compound, space group, system, method, remark, result, expt.
PtSe₂, -, "two-dimensional structure, +1% in-plane uniaxial strain perpendicular to the shortest lattice vector", GGA-PBEsol, -, conduction band minimum below the vacuum level 4.39 eV, -
tetragonal RbAgS, "P4/nmm, no. 129", -, PET-MAD-S 1.6 (machine-learned potential), without LO-TO splitting, highest-frequency Γ mode without LO–TO splitting 211 cm-1, -
trigonal SnGeSi, "P3m1, no. 156", uniaxial strain ∥ [112̄0]: -2%, PET-OMAD-S (machine-learned potential), -, V/N 25.2 A^3/atom, -
tetragonal CaMnZn, "P4/nmm, no. 129", -, GGA-PBEsol, -, mass per unit volume 4.356 g/cc; average nearest-neighbor distance 2.706 Å; unit-cell parameter a 4.139 Å; lattice constant c 7.138 Å; Zn-site bond length averaged over the 4 nearest neighbours 2.526 Å, -
PbGeCTe, -, "two-dimensional structure, strained -2% along both in-plane axes", GGA-PBE, doubtful, WF 3.00 eV, -
Co, Fm-3m, +1.2% biaxial strain in the (001) plane, GGA-PBE, -, mass per unit volume 8.829 g/cc; average nearest-neighbor distance 2.492 Å; shortest Co–neighbor distance in the first coordination shell 2.492 Å; longest center-to-vertex distance in the Co coordination polyhedron 2.525 Å; (001) out-of-plane strain -1.448 %, "unstrained Co (fcc, Fm-3m): density = 8.8 g/cm³ (298 K)"
sibirskite (CaHBO₃), -, "(001) biaxial strain, ε = -1%", GGA-PBE, doubtful, hole effective mass (harmonic mean over directions) 3.485 m₀, -
LiNbO3-type MgTiO₃, -, -, PBE+U, -, wavenumber of the lowest-lying optical phonon at the Brillouin zone centre (negative if imaginary) 235.4 cm-1, -
monoclinic ordered Zr₀.₂₅Ti₀.₇₅Si, "Pm, no. 6", "(001) biaxial strain, ε = -2%", GGA-PBE, -, unit-cell parameter a 4.997 Å; unit-cell parameter b 3.613 Å; lattice constant c 6.795 Å; mass per unit volume 4.699 g/cc; average nearest-neighbor distance 2.488 Å; shortest Si–neighbor distance in the first coordination shell 2.383 Å, -
RbSr2AsI2, P-6m2, -, GGA-PBEsol, -, C13 12.09 GPa; C33 46.72 GPa; C44 14.23 GPa, -
monoclinic ordered W₀.₅Mo₀.₅Se₂, "P2₁/m, no. 11", uniaxial strain ∥ [100]: +2.4%, r2SCAN+rVV10, -, V/N 21.5 A^3/atom, -
monoclinic Cr₂Cl₅, "C2/c, no. 15", -, r²SCAN, doubtful: it includes the strain energy of another functional's geometry, formation energy per atom -1.34 eV atom⁻¹, -
GeSi6C7, R3m, -, SevenNet-0+D3(BJ) (machine-learned potential), -, bulk modulus K 217 GPa, -
monoclinic VCl₂, "C2/m, no. 12", "(001) biaxial strain, ε_∥ = -3%, ε_⊥ = 0", PET-OMat-S+D3(BJ) (machine-learned potential), doubtful: it relaxed to a cell whose proportions differ from the given one's by over 8%, E_strain 11.81 meV atom⁻¹; mean in-plane stress σ_∥ (positive = tensile) -3.393 GPa, -
trigonal Ti₃Mo₃Al₂C₄, "P3̄m1, no. 164", under an applied pressure of 8 GPa, r²SCAN, -, volume strain ε_V -3.679 %, -
LaScAl2O6, I-42m, -, GGA-PBEsol, without LO-TO splitting, highest-frequency Γ mode without LO–TO splitting 766 cm-1, -
Mo3WS8, Imm2, -, GFN1-xTB (tight binding), doubtful, hole effective mass (harmonic mean over directions) 1.191 m₀, -
TiSnSe₄, -, two-dimensional structure, PW91, -, WF 5.88 eV, -
TaNb2AsO10, Pm, -, PET-OMat-S (machine-learned potential), -, V/N 16.5 A^3/atom, -
rhombohedral HfZr₂SiO₈, "R3̄m, no. 166", -, MACE-MPA-0 (machine-learned potential), -, bulk modulus K 233 GPa, -
orthorhombic Cd₂Hg₃SeTe₄, "Imm2, no. 44", -, GGA-PBE, -, formation energy per atom -0.30 eV atom⁻¹, -
monoclinic CoNi₃GeSi₃, "Pm, no. 6", "(010) biaxial strain, ε = +1%", r²SCAN, -, unit-cell parameter a 5.210 Å; unit-cell parameter b 3.240 Å; lattice constant c 5.775 Å; mass per unit volume 6.675 g/cc; average nearest-neighbor distance 2.274 Å; shortest Ge–neighbor distance in the first coordination shell 2.337 Å, -
orthorhombic ordered Si₀.₅Ge₀.₅O₂, "Cmmm, no. 65", -, LDA, -, formation energy per atom -2.61 eV atom⁻¹, -
zinc-blende CuCl, -, -, GGA-PBEsol, -, V/N 18.6 A^3/atom, volume = 19.90 Å³/atom (diffraction)